Calculated properties

crystal  symmetry  lab value  method  result
hexagonal La3MgAlS7  P63, No. 173  -  HSEsol  calculated least direct gap 3.45 eV; calculated band gap with spin-orbit coupling 3.09 eV; density 4.29 g/cm³; energy above competing phases -11 meV/atom
ThGeO4  I41/a  -  HSE06  calculated least direct gap 6.08 eV; calculated band gap with spin-orbit coupling 6.03 eV
trigonal V3SeCl7  P3m1, No. 156  -  HSE06  calculated least direct gap 2.15 eV; calculated band gap with spin-orbit coupling 2.13 eV
ilmenite-type MnSnO3  R-3  -  HSE06  calculated least direct gap 2.61 eV; density 6.12 g/cm³; energy above competing phases 8 meV/atom
monoclinic Na5GaGe2  P21/m, No. 11  -  HSE06  calculated least direct gap 0.99 eV
RbLiCeO3  Cmcm  -  HSE06  calculated least direct gap 4.27 eV
rhombohedral Cs4BaI6  R-3c, No. 167  -  HSE06  calculated least direct gap 4.92 eV
příbramite (CuSbSe2)  Pnma  -  HSE06  calculated least direct gap 1.29 eV
NaGe3P3  Pmc21  optical gap = 2.06 eV (at an unstated temperature, by diffuse reflectance)  HSE06  calculated least direct gap 2.07 eV; calculated band gap with spin-orbit coupling 1.79 eV
triclinic Ga(CH2N2)(CH4N2)(CH5PO3N2)2(PO3)(OH)2·H2O  P1, No. 1  -  HSE06+D3  calculated least direct gap 6.09 eV; calculated band gap with spin-orbit coupling 6.05 eV; density 1.99 g/cm³; energy above competing phases 202 meV/atom
K3Tl3SnO8  R-3m  -  HSEsol  calculated least direct gap 2.54 eV; calculated band gap with spin-orbit coupling 2.40 eV; density 6.86 g/cm³; energy above competing phases -4 meV/atom
monoclinic CuIn2S3I  Cm, No. 8  -  HSE06  calculated least direct gap 1.52 eV; calculated band gap with spin-orbit coupling 1.50 eV; density 4.64 g/cm³; energy above competing phases 36 meV/atom
monoclinic AuIrSe4  P2/m, No. 10  -  HSE06  calculated least direct gap 1.28 eV; calculated band gap with spin-orbit coupling 0.56 eV
monoclinic Ba2Mg2P3  C2/m, No. 12  -  HSE06  calculated least direct gap 0.97 eV
monoclinic Li3ScBr6  C2, No. 5  -  r2SCAN+rVV10  calculated least direct gap 3.57 eV
orthorhombic Na2ZnBr4  Pnma, No. 62  -  HSE06  calculated least direct gap 5.13 eV; calculated band gap with spin-orbit coupling 4.96 eV
cubic ordered Cd0.75Zn0.25Te  P-43m, No. 215  -  HSE06  calculated least direct gap 1.71 eV; calculated band gap with spin-orbit coupling 1.41 eV
BaMnO4  Pnma  -  HSE06  calculated least direct gap 1.85 eV
monoclinic SrTeO3  P21/c, No. 14  SrTeO3 (phase not stated): density = 4.82 g/cm³  HSE06  calculated least direct gap 5.22 eV; density 5.02 g/cm³; energy above competing phases -16 meV/atom
monoclinic YTa(AsO4)2(SeO4)  Cc, No. 9  -  HSE06  calculated least direct gap 4.91 eV; calculated band gap with spin-orbit coupling 4.88 eV
monoclinic AgInW2O8  P2/c, No. 13  AgInW2O8 (P2/c): band gap = 3.12 eV (nanostructure, UV-vis diffuse reflectance)  HSE06  calculated least direct gap 3.59 eV; calculated band gap with spin-orbit coupling 3.43 eV
Sr2CaWO6  P21/c  band gap = 3.51 eV (double perovskite, powder, optical gap quoted from earlier work)  HSE06  calculated least direct gap 4.70 eV
hexagonal ordered W0.75Mo0.25Se2  P-6m2, No. 187  -  HSE06  calculated least direct gap 1.64 eV; calculated band gap with spin-orbit coupling 1.34 eV
monoclinic NaGeTaO5  C2/c, No. 15  -  HSE06  calculated least direct gap 5.25 eV; density 5.69 g/cm³; energy above competing phases -25 meV/atom